First-principles data

At the HSE06 configuration-coordinate curves level, Ba in a 30 nm thick Al6Ga14In16N36 layer shows a nonradiative electron capture barrier of 0.0665 eV.

At the DFT code (PBEsol) level, GaN: GaN with 1 C, 1 Ga and 1 O added, and 2 N removed, in charge state +1, structure 98e9eb shows a ΔE vs. initial structure of -0.01 eV.

According to our DFT code (PBE, five facets), TiOs (B2) under conditions of osmium richness 0.5 has an avg. surface energy of 2.58 J m-2, a scatter in the work function φ of 263 meV and an average surface stress f of 2.24 N/m.

According to VASP (PBEsol with hybrid band edges), SnSe (dopant: Na, doping density: 10^17.2/cm³, growth: 450 °C at anion share 1) (remark: in holes, at the solubility limit) has a log10 of the doping limit in cm⁻³ of 19.93.

At the DFT (PBE) level, Cs4LiO4Si (space group P-4, No. 81) shows a density ρ of 2.27 g/cm^3, a cohesive energy of 3.99 eV per atom and a DOS at the Fermi level of 0.17 per eV per atom.

According to DFT (PBEsol), InLiMo2O8 (space group C2/c, No. 15) has a net spin moment of 0.00 μ_B/atom.

At the DFT (PBE) level, Sc3Ir (space group Pm-3m) shows an E_form of -0.38 eV per atom.

According to HSE06, with the vacuum from r2SCAN+rVV10, the (001) surface plane of CsLuO2 (space group P21/m, No. 11) has an ionization energy of the lowest-energy surface (HSE06) of 2.17 eV and an electron affinity (EA) from the HSE06 hybrid functional of -1.13 eV.

According to HSE06 multiphonon and radiative capture coefficients in Shockley-Read-Hall statistics, Be in a 4 nm thick Ga23In13N36 layer has a log₁₀ τ_SRH of -8.12 s.

At the hybrid DFT (HSE06) level, H2N2Th (space group Pa-3, No. 205) shows a calculated bandgap energy of 4.30 eV.

According to DFT (r2SCAN), CsNbS4Ta (space group P21/m, No. 11) has a mean atomic volume of 25.2 Å3/atom.

According to r2SCAN+rVV10, hcp Cd has an E_form of 0.00 eV per atom. In experiments on Cd (α), the formation enthalpy is -0.14 kcal/mol (298 K, relative to γ-Cd).

At the r2SCAN+rVV10 level, CILa (space group C2/m, No. 12) shows a mean atomic volume of 28.4 Å3/atom.

According to r2SCAN ΔSCF with a full core hole, H3C–Si–NH–Si–OCH3 dimers at +1% strain has an O 1s XPS peak shift of 0.06 eV and a Si 2p XPS shift of the left-hand atom of 0.83 eV.

According to r2SCAN+rVV10, alpha-O2Pt (space group P-3m1, No. 164) has a density ρ of 11.10 g/cm^3, an energy relative to the most stable decomposition products of 69 meV/atom and a cohesive energy of 4.54 eV per atom. When it is measured, the density is 10.2 g/cm³.

According to rev-vdW-DF2, GeO12Sr4Ti3 (space group Im-3m, No. 229) has a mean atomic volume of 11.8 Å3/atom.

At the r2SCAN+rVV10 level, Na2BaPbS4 (space group I-42m) shows an E_form of -1.24 eV per atom.

According to DFT (r2SCAN), Er3Pt2 (space group R-3) (remark: 4f moments left out) has a net spin moment of 0.00 μ_B/atom.

At the DFT (r2SCAN) level, Al20Mg2Sc (space group Amm2, No. 38) shows a mean atomic volume of 17.0 Å3/atom.

At the DFT code (PBE) level, Cu3In/Rh(111) at 190 °C and 10000 Pa (remark: counted from water less hydrogen) shows an energy of adsorbed oxygen of 1.13 eV.

At the VASP (PBEsol with hybrid band edges) level, co-doped GeSi alloy (Si fraction 6%, Cd doping 10^18/cm³, Sb doping 10^19.8/cm³, growth temperature 900 °C) shows a log10 p (cm^-3) of 6.239, a log₁₀ of the charge carried by compensating defects in e per cm³ of 19.8 and a supersaturation of the dopant of 0.220 eV.

At the VASP (PBEsol with hybrid band edges) level, 4H-SiC, doped with 10^18.3 cm⁻³ Al, grown at 1800 °C with anion share 0.8 shows a log10 p (cm^-3) of 16.09, an acceptor ionization energy of 0.354 eV, a log₁₀ of the charge carried by compensating defects in e per cm³ of 14.22 and a supersaturation of the dopant of -1.07 eV.

At the DFT (r2SCAN) level, Mg3O5Ti2 (space group P-3m1, No. 164) shows an E_form of -2.85 eV per atom.

According to r2SCAN+rVV10, BiLiTi (space group P4/nmm, No. 129) has a mean atomic volume of 21.8 Å3/atom.

According to RPBE, Ba3Nb8O13 (space group I4/mmm, No. 139) (compare: mixture) has a GGA-RPBE atomic volume of 14.38 Å3/atom and an E_form (GGA-RPBE) of -2.268 eV per atom.

According to PBEsol ΔSCF, scaled to measurement, LuYF6 (space group P-6) has an estimated E_abs (Ce³⁺, lowest 4f→5d) of 5.27 eV.

At the r2SCAN+rVV10 level, LuPdPb (space group F-43m) shows a net spin moment of 0.00 μ_B/atom.

According to ΔSCF r2SCAN, OV⁰ in 3C-SiC with cap Ge+Ge at (+1.5, +1.5, −1.5)% strain has a ZPL energy of 0.9791 eV.

At the VASP (r2SCAN) level, InP doped with Zn to 2×10¹³ cm⁻³ at a strain of +0.5% (remark: the next with an even envelope) shows an energy difference between the ground state and the next level of 23.2 meV.

At the effective-mass theory with HSE06 parameters and dopant level, in ionisation statistics level, Si doped with 5.7×10¹⁴ cm⁻³ As under +0.08% strain shows a carrier freeze-out point of 58.7 K.

According to hybrid DFT (HSE06), Br6Na2Zr (space group R-3, No. 148) has a calculated E_g (direct) of 3.88 eV.

At the DFT (r2SCAN) level, Au3BaPbSc4 (space group P4/nmm, No. 129) shows a mean atomic volume of 24.7 Å3/atom.